TcOF2 [Cmc2_1] by r2SCAN+rVV10 -> magnetization M 0.0 μ_B/atom
MnCaTeO6 [P6_322] by r2SCAN+U -> site magnetic moment (max.) 2.61 Bohr magnetons, spontaneous magnetization 0.00 T, magnetic energy difference ΔE = E_other − EFM (lowest-energy other order) -1 meV per magnetic atom
Cs3Co4O8 (cesium cobalt oxide) [P2] by r2SCAN+U -> E_form -1.3 eV/atom
MnS2O7 [C2], pH: 7 by a Pourbaix diagram (r2SCAN+rVV10, with tabulated energies of ions and oxides) -> thermodynamic driving force for aqueous decomposition at pH 7 and a potential of 0.6 V 0.31 eV/atom, atomic fraction lost to dissolution or gas evolution at pH 7 and 0.6 V (excluding O and H) 100 %, Pilling–Bedworth ratio for the O-containing solids formed at pH 7 and 0.6 V 0.0